formula  symmetry  case  expt.  functional  remark  result
cubic Hf₆Rh₇Ga₁₆  Fm3̄m  -  -  DFT (r2SCAN)  -  E_form -0.65 eV per atom
CuAu-ordered InGaP₂  -  -  In0.5Ga0.5P (alloy): band gap = 1.99 eV (13 K, direct)  G₀W₀@r2SCAN  -  electron energy at the onset of rapid impact ionization from G0W0 5.74 eV; calculated G0W0 band gap used for the impact ionization rates 1.83 eV; G0W0 onset of fast hole-initiated impact ionisation 5.0 eV; one-shot GW lifetime of electrons 15 eV above the bottom of the conduction band 0.50 fs
tetragonal Ag₂CuAsS₄  I4̄  -  -  r2SCAN+rVV10  -  V/N 20.6 Å³ per atom
triclinic Li₃Ni₅O₁₀  P1  -  -  r2SCANh  -  V/N 9.1 Å³ per atom
MgBe3Te4  P-43m  -  -  DFT (r2SCAN)  -  maximum directional lattice thermal conductivity at 300 K from the Boltzmann transport equation with r2SCAN 19.55 W/(m·K); lattice thermal conductivity enhancement on isotopic purification at 300 K (r2SCAN) 13.1 %
tetragonal Au₄Cd₉  I4/mmm  -  -  DFT (r2SCAN)  -  E_form -0.19 eV per atom
Ca5Ge3F  I4/mcm  -  -  DFT (r2SCAN)  -  V/N 24.0 Å³ per atom
orthorhombic CaAg₂Ga  Pnma  (301) surface  -  DFT (r2SCAN)  -  work function Φ 3.67 eV
Mg2Si5N8  Cc  (111) surface  -  DFT (r2SCAN)  may be polar  surface formation energy 2.30 J/m²
orthorhombic La₂Cu₄Zn₅  Fmmm  (110) surface  -  DFT (r2SCAN)  -  surface formation energy 1.17 J/m²
orthorhombic Fe₂B₇  Pbam  -  -  DFT (r2SCAN)  -  shear modulus μ 215 GPa; Young's modulus 508 GPa
orthorhombic Sc₂SeO₆  P2₁2₁2₁  temperature: 300, mass of: Sc, mass: 88.9  -  Boltzmann equation in r2SCAN, with Sc's mass set to 88.9  -  relative coherence contribution to the lattice thermal conductivity at 300 K (BTE, r2SCAN, one element's mass changed) 13.02 %; four-phonon scattering fraction for heat-carrying modes at 300 K from the Boltzmann transport equation with r2SCAN and an altered atomic mass for one element 4.0 %; phonon mean free path at 50% cumulative lattice thermal conductivity at 300 K (BTE, r2SCAN, one element's mass changed) 31.7 nm; BTE-calculated LTC along the a axis at 300 K using r2SCAN with one element assigned a different mass 4.08 W/(m·K); κl,b (300 K, BTE, r2SCAN, mass substitution on one element) 3.34 W/(m·K); phonon thermal conductivity in the c direction at 300 K from the BTE with r2SCAN force constants and one element assigned a different mass 3.63 W/(m·K)
LiCuIn2Se4  I-4  -  -  derived from AMSET without the carriers' screening of phonons (r2SCAN's bands fitted to HSE06's, with spin-orbit coupling), and from the phonons' Boltzmann equation (r2SCAN)  -  p-type zT_max at 900 K with κ_lat extrapolated from 300 K 0.682
cubic NiCu₇  Fm3̄m  -  -  DFT (r2SCAN)  -  shear modulus μ 64 GPa; Young's modulus 170 GPa
orthorhombic Li₃Mg₂Sn₃  Immm  -  -  r2SCAN+rVV10  -  density 4.19 g/cm3; ΔE vs. competing phases 46 meV atom⁻¹; cohesive energy Ec 2.66 eV per atom; N(EF) 0.26 per eV per atom
trigonal Ir₂In₃  P3̄m1  -  -  DFT (r2SCAN)  -  V/N 19.4 Å³ per atom
Mg2Ga2Se4S  P-3m1  -  -  vdW-DF3-opt2  -  E_form -0.92 eV per atom
cubic Nb₃Sb₂Te₅  I4̄3m  -  -  r2SCAN, at 300 K with vibrations  -  vibrationally corrected r²SCAN volume at 300 K 24.40 Å³ per atom
monoclinic MnPt₂Se₆  C2/m  -  -  DFT (r2SCAN)  -  V/N 20.9 Å³ per atom
orthorhombic Y₃GaO₆  Cmc2₁  -  -  perturbation theory (r2SCAN)  -  ε∞ used in AMSET 3.8
monoclinic Fe₂Ni₃  C2/m  -  -  DFT (r2SCAN)  -  shear modulus μ 74 GPa; Young's modulus 197 GPa
cubic zinc cobaltite  Fd3̄m  (111) surface, treated as non-magnetic  -  r2SCAN+U  -  surface formation energy 2.49 J/m²
tetradymite Bi₂Te₂S  -  -  band gap = 0.22 eV (polycrystal, from the Seebeck coefficient against temperature)  hybrid DFT (HSE06)  -  calculated smallest direct gap 0.80 eV
rhombohedral Sc₃InSe₆  R3  -  -  DFT (r2SCAN)  -  bulk modulus 70 GPa